Computed values

SrB2F8 (space group P-3m1) by DD-r²SCANH => theoretical minimum vertical band gap 14.48 eV
AcLaTl<sub>2</sub>Te<sub>3</sub>Se (space group C2/m, No. 12), (001) in-plane biaxial strain of -0.5% by PBE0 => theoretical minimum vertical band gap 2.636 eV
In<sub>2</sub>Al<sub>4</sub>P<sub>5</sub>Sb (space group P3m1, No. 156), +1.5% (10-10) biaxial strain, out-of-plane dimension fixed by HSE06 hybrid DFT => theoretical minimum vertical band gap 1.095 eV, E<sub>strained</sub> − E<sub>unstrained</sub> 5.886 meV per atom, average in-plane stress (tensile positive) 2.603 GPa
LaFCl2 (space group P63/mmc), +0.8% biaxial strain in the (0001) plane by HLE17 (remark: doubtful) => theoretical minimum vertical band gap 2.187 eV
rhombohedral Bi<sub>2</sub>Se<sub>3</sub> (space group R-3m, No. 166), uniaxial [1-100] strain of -1.5% by HSE06+D3 => theoretical minimum vertical band gap 0.939 eV, E<sub>strained</sub> − E<sub>unstrained</sub> 1.403 meV per atom, longitudinal stress in uniaxial tension (+) or compression (−) -1.007 GPa; vs measured: unstrained Bi2Se3 (quintuple-layer structure, R-3m): band gap 0.3 eV (ARPES)
hexagonal LiO (space group P63/mmc), -4.5% biaxial strain in the (10-10) plane, other dimensions held by HSE06 hybrid DFT => theoretical minimum vertical band gap 4.910 eV, orientationally averaged effective hole mass (harmonic average) 1.874 m₀, E<sub>strained</sub> − E<sub>unstrained</sub> 24.17 meV per atom, average in-plane stress (tensile positive) -11.33 GPa; vs measured: unstrained LiO (P63/mmc): optical gap 3.0 eV (powder, 295 K, UV/Vis diffuse reflectance)
GaAl2B2As5 (space group R3m) by GW (G0W0@r²SCAN) => theoretical minimum vertical band gap 1.053 eV, median optical transition energy 5.482 eV
SnGe<sub>3</sub>S<sub>2</sub>Te<sub>2</sub> (space group R-3m, No. 166) by HSE06 hybrid DFT => theoretical minimum vertical band gap 0.392 eV
potassium copper bromide K<sub>4</sub>CuBr<sub>5</sub> (space group R3m, No. 160) by DFT-LDA (remark: doubtful: it relaxed to a cell whose proportions differ from the given one's by over 8%) => theoretical minimum vertical band gap 1.153 eV
chalcopyrite AgAlSe<sub>2</sub>, +1% (001) biaxial strain, out-of-plane dimension fixed by AM05 => theoretical minimum vertical band gap 1.091 eV; vs measured: unstrained AgAlSe2 (I-42d): band gap 2.55 eV
CS<sub>2</sub> (space group Cmce, No. 64) by HISS => theoretical minimum vertical band gap 4.622 eV, orientationally averaged effective hole mass (harmonic average) 1.634 m₀
titanium oxide TiO<sub>2</sub> (space group P6<sub>3</sub>/mmc, No. 194) by v2-sregTM => theoretical minimum vertical band gap 3.604 eV; vs measured: TiO2 (anatase, I41/amd): smallest direct gap 3.98 eV (experiment quoted from earlier work)
LuSbO<sub>4</sub> (space group P2<sub>1</sub>/c, No. 14) by DFT (PBEsol) => theoretical minimum vertical band gap 2.425 eV
AgH4WNTe4 (space group I-4) by DD-RSH-CAM => theoretical minimum vertical band gap 1.374 eV, median optical transition energy 2.980 eV
magnesium beryllium selenide MgBe<sub>3</sub>Se<sub>4</sub> (space group P-43m, No. 215) by GW (G0W0@r²SCAN) => theoretical minimum vertical band gap 4.174 eV
Li<sub>4</sub>Sr<sub>4</sub>As<sub>3</sub>P (space group Pm, No. 6), at p = 2 GPa by PBEsol+D3(BJ) => theoretical minimum vertical band gap 0.986 eV
lanthanum lithium cadmium arsenide LaLiCdAs<sub>2</sub> (space group P3m1, No. 156), (0001) in-plane biaxial strain of +1.5% by DFT (PBEsol) => theoretical minimum vertical band gap 0.909 eV
BaSrZr2O6 (space group Amm2) by DFT (PBEsol) => theoretical minimum vertical band gap 3.487 eV
Cd6S2SeTe3 (space group Cm), +2% biaxial strain in the (001) plane by evGW0@r²SCAN => theoretical minimum vertical band gap 1.171 eV
magnesium lanthanum oxide MgLa<sub>2</sub>O<sub>4</sub> (space group Cmce, No. 64) by LAK => theoretical minimum vertical band gap 3.926 eV
La4HF3Cl8 (space group Imm2), at 0.5 GPa by HSE12 => theoretical minimum vertical band gap 5.939 eV
InSnO3 (space group P-31m) by r2SCAN meta-GGA => theoretical minimum vertical band gap 1.690 eV
Ca<sub>3</sub>GeO (space group Imma, No. 74), uniaxial [010] strain of +2.25% by HSE06 hybrid DFT => theoretical minimum vertical band gap 0.513 eV, E<sub>strained</sub> − E<sub>unstrained</sub> 3.723 meV per atom, longitudinal stress in uniaxial tension (+) or compression (−) 2.452 GPa; vs measured: Ca3GeO (Imma): optical gap 0.8 eV (from a Tauc plot for a direct gap, at room temperature, by diffuse reflectance, on a pressed powder)
Ba-Mg-Bi compound Ba<sub>2</sub>MgBi<sub>2</sub> (space group Cmc2<sub>1</sub>, No. 36) by r2SCAN meta-GGA => theoretical minimum vertical band gap 0.838 eV
NaCaTiBiO6 (space group F-43m) by DD-r²SCANH => theoretical minimum vertical band gap 3.252 eV
C6H14N2 (space group P21/c), +2.25% biaxial strain in the (001) plane by DD-PBE0 => theoretical minimum vertical band gap 7.942 eV
Hf<sub>3</sub>GeO<sub>8</sub> (space group I-42m, No. 121) by HISS+SOC => theoretical minimum vertical band gap 7.492 eV, G<sub>Hill</sub> 55.67 GPa, polycrystalline Young's modulus (Hill) 155.2 GPa, elastic constant C<sub>11</sub> 414.0 GPa, elastic constant C<sub>12</sub> 242.7 GPa, elastic constant C<sub>13</sub> 129.6 GPa
scandium niobium oxide ScNbO<sub>4</sub> (space group Cmmm, No. 65) by GW (G0W0@r²SCAN) => theoretical minimum vertical band gap 3.712 eV; vs measured: ScNbO4 (monoclinic wolframite-type, P2/c): band gap 4.8 eV (powder, UV-vis diffuse reflectance)
indium aluminum arsenide In<sub>2</sub>AlAs<sub>3</sub> (space group Imm2, No. 44) by GW (G0W0@PBE) => theoretical minimum vertical band gap 0.955 eV
indium gallium phosphide InGa<sub>3</sub>P<sub>4</sub> (space group P3m1, No. 156), -3% (10-10) biaxial strain, out-of-plane dimension fixed by GAM => theoretical minimum vertical band gap 1.249 eV
monoclinic potassium tetrachloroaurate (KAuCl4) (space group C2/c) by WC => theoretical minimum vertical band gap 1.922 eV
SnGe<sub>5</sub>SeTe<sub>5</sub> (space group Cm, No. 8) by r2SCAN meta-GGA => theoretical minimum vertical band gap 0.669 eV